Simulation summary

* δ3-molybdenum mononitride: OFR2 spin magnetic moment μ$_{S}$ on the molybdenum atom 0.00 μB
* rock-salt titanium(IV) carbide: RPBE effective isotropic shear modulus μ 172 GPa, polycrystalline Young's modulus E 417 GPa, ν (polycrystalline) 0.210, elastic constant C$_{11}$ 482 GPa, elastic constant C$_{12}$ 118 GPa, elastic constant C$_{13}$ 118 GPa; vs experiment: shear modulus 182 GPa (cubic, polycrystal, 293 K, isotropic average from single-crystal data), Young's modulus 440 GPa, Poisson's ratio 0.19 (bulk value), C11 500 GPa, C12 113 GPa (cubic, single crystal, 298 K)
* cubic mercury thiochromite (space group Fd-3m): LDA formation energy per atom -0.55 eV/atom
* rock-salt niobium(IV) carbide: r²SCAN+rVV10 (remark: the same as its TO mode, since it is a metal in this method) ν$_{LO}$(Γ) 519 cm-1